compound  symmetry  case  theory  remark  result  experimental value
ZrNi2P2  I4/mmm  +1% (100) biaxial strain  r2SCAN+rVV10  -  density of states N(E) averaged over approximately EF ± 0.2 eV 0.361 states/eV per atom; strain energy 2.881 meV atom⁻¹; average in-plane stress (tensile positive) 3.369 GPa  -
Cd2HgS2Te  Imm2  -  HSE  -  softest optical mode frequency at q = 0 (negative if unstable) 33.03 cm^-1  -
TaAl  P213  on the lattice of TaSi  LDA  -  theoretical energy band gap 0.00 eV  unstrained TaAl (phase not stated): band gap 0 eV (metallic, no gap)
YHfZr2  Cmmm  -  PET-MAD-S 1.6 (machine-learned potential)  -  compression modulus 63 GPa  -
3R-WS2  R3m  +4.5% shear strain between [1-100] and [11-20]  HSE06+D3(BJ)  -  theoretical lowest direct band-gap energy E_dir 2.349 eV  unstrained WS2 (3R, R3m): smallest direct gap 2.06 eV (77 K, A exciton transition energy, exciton binding not added)
O1-nickel dioxide  -  uniaxial [1-100] strain of +1.6%, laterally clamped  r2SCAN+D3(BJ)  without LO-TO splitting  highest phonon wavenumber at q = 0 (without LO–TO splitting) 673 cm^-1  -
ordered Cd0.2Zn0.8S0.8Se0.2  R3m  -  GGA-PBEsol  -  ΔEf -0.73 eV/atom  -
ordered BaGe0.5Si0.5N2  I-4  -  GGA-PBEsol  -  θD from elastic constants 392.8 K  -
hexagonal-diamond Ge  P63/mmc  -3% uniaxial strain along [1-100]  r²SCAN  -  average lateral strain 0.561 %  -
Ga4Al2N3P3  C222  -  r2SCAN+rVV10  -  ΔEf -0.53 eV/atom  -
WMo2Re  P4/mmm  -  HSE  doubtful  density of states N(E) averaged over approximately EF ± 0.2 eV 0.592 states/eV per atom; Fermi-surface average of vF 6.026 10⁵ m/s  -
Ge2BiSbSe6  R3  -  optPBE-vdW  -  cell volume per atom 28.9 A^3/atom  -
CuNbAl2  P4/mmm  -  LAK  -  density of states N(E) averaged over approximately EF ± 0.2 eV 0.256 states/eV per atom; Fermi-surface average of vF 6.117 10⁵ m/s  -
InSc3Ag2  P4/mmm  -  LDA  -  ΔEf -0.43 eV/atom  -
HfMo2VC4  P4/mmm  -  PET-MAD-S 1.6 (machine-learned potential)  -  cell volume per atom 10.5 A^3/atom  -
monoclinic Ba2BiTaO6  -  +1% (100) biaxial strain  DD-RSH-CAM  -  theoretical energy band gap 4.25 eV  Ba2BiTaO6 (R-3): band gap 3.2 eV (film, 40 nm, optical absorption)
HgIn4Sb4S  R3m  +2% uniaxial strain along [1-100]  GGA-PBEsol  without LO-TO splitting  highest phonon wavenumber at q = 0 (without LO–TO splitting) 291 cm^-1  -
K2CdBr2Cl2  C2/m  -1.5% (001) biaxial strain  GGA-PBEsol  without LO-TO splitting  highest phonon wavenumber at q = 0 (without LO–TO splitting) 226 cm^-1  -
Sc2InAl3N6  P3m1  -  GGA-PBEsol  -  ΔEf -1.23 eV/atom  -
ZnSe (zinc selenide)  P4_2/mnm  -  r²SCAN  -  crystallographic density Dx 5.014 g cm⁻³; mean distance to the closest neighbouring atom 2.428 angstrom; lattice constant a 6.889 angstrom; lattice parameter c 4.029 angstrom; average nearest-neighbor distance at the 4-coordinate Se site 2.458 angstrom  ZnSe (cubic, F-43m): density 5.26 g/cm³
RbBeCl3  Cmc21  +1.6% uniaxial strain along [001]  PBEsol+D3(BJ)  -  theoretical energy band gap 5.23 eV  -
Rb2SCl6  Fm-3m  uniaxial [111] strain of +1%, laterally clamped  PBEsol+D3(BJ)  -  softest optical mode frequency at q = 0 (negative if unstable) 59.62 cm^-1; average electronic part of the relative permittivity 4.038; zero-frequency electronic refractive index (directional average) 2.009; birefringence (ne − no) -0.011  -
LaYMn2Co2As4  C222  lattice parameters set to LaYMn2Co2P4 values  GGA-PBEsol  -  density of states N(E) averaged over approximately EF ± 0.2 eV 0.529 states/eV per atom  -
ordered Hf0.5Zr0.5Cu  P4mm  -  GGA-PBEsol  without LO-TO splitting  highest phonon wavenumber at q = 0 (without LO–TO splitting) 206 cm^-1  -
Co2HfSi2  Fmmm  -  r2SCAN-L  -  theoretical energy band gap 0.00 eV  -
Rh2In2Sn  P-3m1  -  GGA-PBEsol  without LO-TO splitting  highest phonon wavenumber at q = 0 (without LO–TO splitting) 201 cm^-1  -
TaPt2  Immm  -  MACE-MPA-0 (machine-learned potential)  doubtful: it relaxed to a cell whose proportions differ from the given one's by over 8%  softest optical mode frequency at q = 0 (negative if unstable) 90.75 cm^-1  -
V2W2C3  Imm2  -  PET-OMat-S (machine-learned potential)  -  cell volume per atom 10.8 A^3/atom  -
NaBaSF  P4/nmm  +2.4% uniaxial strain along [001]  r²SCAN  -  cell volume per atom 22.8 A^3/atom  -
ordered Sn0.2Ge0.8S0.4Te0.6  Cm  -  r²SCAN  -  cell volume per atom 26.3 A^3/atom  -
H2Pb2SOI2  Cm  -  GW (G0W0 from PBEsol)  -  theoretical energy band gap 2.75 eV  -
TiTa2Nb3  P4/mmm  -  HSE  -  theoretical energy band gap 0.00 eV  -